DFT results

RuRh in C2/m, No. 12 | GGA-PBEsol | a: 8.847 Å | b-axis length: 2.660 Å | c: 4.629 Å | mass density: 12.63 g/cm^3 | avg. NN distance r_NN: 2.644 Å | cell angle beta (conventional cell): 99.88 deg
Ni₂H in R-3m, No. 166, ↑↓↑↓ spin stacking of (0001) planes | GGA-PBE | mass density: 8.267 g/cm^3 | avg. NN distance r_NN: 1.831 Å
In2Al2P3Bi in Pm | MACE-MPA-0 (machine-learned potential) (remark: without LO-TO splitting) | maximum zone-center phonon frequency (no LO-TO splitting): 363 cm⁻¹
PdTe2 in P-3m1, +2% biaxial strain in the (0001) plane, other dimensions held | MACE-MPA-0 (machine-learned potential) | minimum optical phonon frequency ω_min at the Γ point (imaginary modes negative): 57.44 cm⁻¹
Mg₂Pt₃Zn in R-3m, No. 166 | GGA-PBE (remark: without LO-TO splitting) | maximum zone-center phonon frequency (no LO-TO splitting): 298 cm⁻¹
In3GaSe3S in P3m1, at 8 GPa | PBE+D3(BJ) | electron effective mass m*: 0.32 m₀
SnSiO4 in P2 | GGA-PBEsol | V/N: 14 Å³/atom
MnCoP in Pnma, No. 62 | PW91 (remark: doubtful: it includes the strain energy of another functional's geometry) | formation energy: -0.6 eV/atom
indium(I) iodide (InI), free-standing 2D crystal, biaxial strain ε_∥ = -0.8% | GGA-PBE | VBM depth below vacuum: 4.6 eV
ordered In₀.₅Ga₀.₅Sb in P3m1, No. 156 | r²SCAN | formation energy: -0.2 eV/atom
2H-AuAlO₂ | MACE-MPA-0 (machine-learned potential) | V/N: 12 Å³/atom
CsAlSeTe in Fmmm, No. 69, under uniaxial strain of +3% in the [010] direction | optB88-vdW (remark: doubtful) | reciprocal of the direction-averaged inverse hole effective mass: 0.633 m₀
SnCd₃Hf₄O₁₂ in Im-3, No. 204 | MACE-MPA-0 (machine-learned potential) | isotropic aggregate V_P: 5.714 km s⁻¹ | aggregate shear-wave velocity V_S: 3.042 km s⁻¹ | elastic-constant Debye temperature T_D: 429.2 K
LuGaAl₂O₆ in R3, No. 146 | GGA-PBEsol | calculated band gap: 3.6 eV
3R-tantalum(IV) sulfide in R3m, No. 160 | PBE+rVV10L | near-Fermi-level density of states (DOS, window half-width ≈ 0.2 eV): 0.741 states/eV per atom | Fermi velocity averaged over the Fermi surface: 2.704 10⁵ m/s
tungsten dioxide (WO₂) in P6₃/mmc, No. 194 | PBE+D3(BJ) | V/N: 12 Å³/atom; vs expt.: WO2 (P21/c): volume = 11.09 Å³/atom (diffraction)
ordered Si₀.₅Sn₀.₅ in Pmma, No. 51 | DFT-LDA | formation energy: 0.1 eV/atom
ordered Mg₀.₄Cd₀.₂Zn₀.₄O in R3m, No. 160, (10-10) in-plane biaxial strain of +2.25% | DFT-LDA | V/N: 13 Å³/atom
Bi4Ti3O12 in C2/m, +0.8% biaxial strain in the (001) plane | DFT-LDA | reciprocal of the direction-averaged inverse hole effective mass: 1.690 m₀
GeTeO₄ in Cmmm, No. 65 | PET-OMat-S (machine-learned potential) | bulk modulus B_0: 162 GPa
TiSi₂O₆ in C222, No. 21, at a pressure of 4 GPa | GLLB-SC | calculated direct band gap: 6.884 eV
TaWSe₄ in P-3m1, No. 164 | PBE+D3(BJ) | a: 3.353 Å | c: 25.42 Å | mass density: 9.133 g/cm^3 | avg. NN distance r_NN: 2.565 Å | shortest W–neighbor distance in the first coordination shell: 2.549 Å | largest W–ligand distance in the first coordination shell: 2.550 Å; vs expt.: W0.50Ta0.50Se2 (alloy, CdCl2 type, R-3m): density = 8.999 g/cm³ (powder, X-ray density)
titanium mononitride (TiN), strained +1.8% in shear between [110] and [001] | GGA-PBE | minimum optical phonon frequency ω_min at the Γ point (imaginary modes negative): 502.4 cm⁻¹
silicon dioxide (SiO₂) in C2/c, No. 15, (001) biaxial strain, ε_∥ = -2.25%, ε_⊥ = 0 | HSE | calculated direct band gap: 7.459 eV; vs expt.: unstrained SiO2 (P42/mnm): optical gap = 8.75 eV (single crystal, 290 K, optical absorption threshold)